ReMo2SnS8 (P-6m2) was studied in PBE+D3(BJ), where its density ρ equals 5.644 g/cm3, its ⟨d$_{NN}$⟩ equals 2.445 Å, its a-axis lattice constant equals 3.285 Å, its c-axis length equals 23.72 Å and its average Sn-site bond length (6 nearest neighbors) equals 2.523 Å.
Within PW91, Hf$_{2}$TiCN$_{2}$ (P3m1) is found to have a calculated bandgap of 0.00 eV.
Mn6IrFeN2 (Fm-3m) (-1.2% biaxial strain in the (001) plane) was studied in GGA-PBE, where its calculated bandgap equals 0.00 eV.
Within PET-OMat-S (machine-learned potential), TaSi$_{3}$C$_{4}$ (Cm) ((100)-plane biaxial strain: +1.5%) is found to have an energy relative to the unstrained structure of 5.745 meV per atom and a mean biaxial stress (tension positive) of 5.610 GPa.
Ba$_{3}$HfSn$_{2}$O$_{9}$ (Cmmm) was studied in GGA-PBEsol, where its average electron effective mass equals 0.28 m0.
Al$_{3}$PAsSb (Cm) was studied in GGA-PBEsol, where its enthalpy of formation equals -0.35 eV/atom.
Within MACE-MPA-0 (machine-learned potential), ZrHf2O6 (C222) (remark: without LO-TO splitting) is found to have a top zone-centre optical mode of 887 cm-1.
Ga$_{2}$ScB$_{3}$P$_{6}$ (P3m1) was studied in rev-vdW-DF2, where its DOS within ~0.4 eV of E$_{F}$ equals 0.316 states/eV per atom.
Within r²SCAN+rVV10, HfNb$_{2}$TiC$_{4}$ (C2/m) is found to have a DOS within ~0.2 eV of E$_{F}$ of 0.308 states/eV per atom.
AgNiPCl (R3m) was studied in DFT-LDA, where its enthalpy of formation equals -0.28 eV/atom.
copper(II) selenide (P6$_{3}$mc) was studied in r²SCAN+D3(BJ), where its mean atomic volume equals 19.7 Å³ per atom. In experiments on CuSe (P63/mmc), the volume is 19.31 Å³/atom (diffraction).
PbCdS$_{2}$ (P4/mmm) was studied in r²SCAN+rVV10, where its mean atomic volume equals 23.2 Å³ per atom.